Simulation summary

Ge2SeTe [Cm], +3% equibiaxial strain in (001) by HSE → lattice constant a 7.769 Å, lattice constant b 4.180 Å, lattice constant c 6.876 Å, density 5.549 g/cm³, mean distance to the nearest neighbour 2.656 Å, shortest distance from Se to its first shell of neighbours 2.579 Å
WNb2Si3C6 [P3m1], +1% uniaxial strain parallel to [1-100] by r²SCAN → lattice constant a 3.207 Å, lattice constant c 16.36 Å, density 6.034 g/cm³, mean distance to the nearest neighbour 1.953 Å, shortest distance from Si to its first shell of neighbours 1.904 Å, longest distance from Si to its first shell of neighbours 1.944 Å
AlCr4 [I4/m] by r²SCAN → lattice constant a 6.415 Å, lattice constant c 2.872 Å, density 6.604 g/cm³, mean distance to the nearest neighbour 2.449 Å
ScHSSe [Cmc2_1], +2% equibiaxial strain in (010) by r²SCAN+D3(BJ) → lattice constant a 3.890 Å, lattice constant b 17.50 Å, lattice constant c 5.175 Å, density 2.960 g/cm³, mean distance to the nearest neighbour 2.028 Å, shortest distance from S to its first shell of neighbours 2.586 Å
Y3Pd2In3 [P-62m], -1.6% biaxial strain in the (0001) plane by r²SCAN → lattice constant a 7.557 Å, lattice constant c 3.731 Å, density 7.414 g/cm³, mean distance to the nearest neighbour 2.949 Å, shortest distance from Y to its first shell of neighbours 2.940 Å, longest distance from Y to its first shell of neighbours 2.940 Å
silica [I4_1/amd], relaxed from I41/amd by r²SCAN → lattice constant a 7.155 Å, lattice constant c 42.05 Å, density 1.668 g/cm³, mean distance to the nearest neighbour 1.611 Å, shortest distance from Si to another atom 1.605 Å; vs experiment: SiO2 (hexagonal): density = 2650 kg/m³, or 2.65 g/cm³ (298 K)
Fe2TlTe3 [Cmcm], spins parallel by GGA-PBEsol → lattice constant a 9.773 Å, lattice constant b 12.27 Å, lattice constant c 5.034 Å, density 7.688 g/cm³, mean distance to the nearest neighbour 2.628 Å
NiCoHf2Si2Ge2 [Pm], ordering with Pm symmetry, 75% of pairs unlike by r²SCAN → lattice constant a 5.535 Å, lattice constant b 3.784 Å, lattice constant c 6.233 Å, density 9.516 g/cm³, mean distance to the nearest neighbour 2.423 Å
Ag2ZnGa2S5 [Cm], -1.5% biaxial strain in the (001) plane by r²SCAN → lattice constant a 19.78 Å, lattice constant b 3.717 Å, lattice constant c 5.904 Å, density 4.639 g/cm³, mean distance to the nearest neighbour 2.315 Å, shortest distance from Ag to its first shell of neighbours 2.502 Å
Ca3GeO [Imma], -1% uniaxial strain along [100] by HSE → lattice constant a 6.599 Å, lattice constant b 9.444 Å, lattice constant c 6.698 Å, density 3.323 g/cm³, mean distance to the nearest neighbour 2.511 Å, shortest distance from Ca to its first shell of neighbours 2.357 Å; vs experiment: Ca3GeO (Imma): a = 6.69, b = 9.45, c = 6.69 Å (powder X-ray diffraction, on the paper's own axes)
Zn5S3Se2 [R3m], -0.75% uniaxial strain parallel to [0001] by r²SCAN → lattice constant a 3.892 Å, lattice constant c 47.36 Å, density 4.659 g/cm³, mean distance to the nearest neighbour 2.357 Å, shortest distance from Se to its first shell of neighbours 2.412 Å, longest distance from Se to its first shell of neighbours 2.450 Å
C26H18N4Ni [Cmc21], at 1.5 GPa by r²SCAN+rVV10 → lattice constant a 20.09 Å, lattice constant b 12.52 Å, lattice constant c 6.516 Å, density 1.804 g/cm³, mean distance to the nearest neighbour 1.169 Å, shortest distance from C to its first shell of neighbours 1.080 Å; vs experiment: C26H18N4Ni (Cmc21): a = 20.428, b = 12.905, c = 6.973 Å (150 K, diffraction, on the paper's own axes)
PbGeTe6 [P4/mmm], +2.4% equibiaxial strain in (110) by r²SCAN → lattice constant a 6.309 Å, lattice constant c 6.518 Å, density 6.700 g/cm³, mean distance to the nearest neighbour 3.154 Å, shortest distance from Te to its first shell of neighbours 3.154 Å, longest distance from Te to its first shell of neighbours 3.259 Å
Ni8Co2Ir [C2/m] by GGA-PBEsol → lattice constant a 12.68 Å, lattice constant b 3.493 Å, lattice constant c 5.539 Å, density 10.93 g/cm³, mean distance to the nearest neighbour 2.435 Å, β of the conventional cell 105.0 °
Pd [Fm-3m], -0.75% biaxial strain in the (111) plane by r²SCAN → lattice constant a 3.906 Å, density 11.87 g/cm³, mean distance to the nearest neighbour 2.747 Å, shortest distance from Pd to its first shell of neighbours 2.747 Å, longest distance from Pd to its first shell of neighbours 2.776 Å, strain normal to the (111) plane 0.847 %; vs experiment: unstrained Pd (Fm-3m): density = 12 g/cm³ (at STP); unstrained Pd (fcc, Fm-3m): a = 3.89 Å
Al3Ni3RuTi [Amm2], -1.6% uniaxial strain parallel to [100] by r²SCAN → lattice constant a 4.086 Å, lattice constant b 8.415 Å, lattice constant c 5.806 Å, density 6.754 g/cm³, mean distance to the nearest neighbour 2.494 Å, shortest distance from Ti to its first shell of neighbours 2.508 Å